Simulation summary

[SevenNet-0 (machine-learned potential)] FeSc₂Si₂ [#71]: lowest zone-center optical phonon frequency (negative if imaginary) = 126.8 1/cm
[HSE06 hybrid DFT] Sr₂LuBiO₆ [#12], -0.8% biaxial strain in the (010) plane: theoretical energy band gap = 3.80 eV
[HSE06+D3(BJ)] TaW₃S₃Se₅ [#156]: theoretical energy band gap = 0.00 eV
[HSE06+D3] AgAlP₂SeS₅ [#1]: theoretical energy band gap = 2.81 eV
[DFT (PBEsol)] TiRuCoAl [Pmmm]: incompressibility = 215 GPa
[HSE06 hybrid DFT] VCu [#221], on the lattice of VRu: elastic tensor component C44 = 85.14 GPa, Hill-averaged Poisson ratio = 0.373
[DFT (PBEsol)] Ni₂AgSn₆ [#12], +1.5% biaxial strain in the (001) plane: near-Fermi-level density of states (DOS, window half-width ≈ 0.2 eV) = 0.447 states/eV per atom, energy difference ΔE with respect to the unstrained lattice = 1.905 meV/atom, avg. in-plane stress (+ = tension) = 0.923 GPa
[PET-OMat-S (machine-learned potential)] Ba2SnAl [R3m]: ΔH_f = -0.36 eV atom⁻¹
[SevenNet-0 (machine-learned potential)] Mn3Si [Pm-3n]: volume per atom = 11.0 Å^3/atom; vs lab value: Mn3Si (Fm-3m): volume = 11.67 Å³/atom (diffraction)
[PET-MAD-S 1.6 (machine-learned potential)] Mg₃Y₃RhAgCu [#174]: incompressibility = 58 GPa
[HSE06 hybrid DFT] CsTiSe₂ [#15]: theoretical energy band gap = 1.90 eV
[DFT (PBEsol)] In₅N₂Sb₃ [#44]: theoretical energy band gap = 0.00 eV
[DFT-LDA] K₂NiH₄ [#139]: volume per atom = 11.8 Å^3/atom
[DFT-LDA] LiZr₄In [#65]: near-Fermi-level density of states (DOS, window half-width ≈ 0.2 eV) = 0.901 states/eV per atom
[HSE12s] BaZnAlGa₂ [#44]: near-Fermi-level density of states (DOS, window half-width ≈ 0.2 eV) = 0.295 states/eV per atom
[r2SCAN meta-GGA] Rh₆PdCu [#12], +0.75% biaxial strain in the (001) plane: largest Pd–ligand distance in the first coordination shell = 2.715 Å, strain along the (001) plane normal = -0.662 %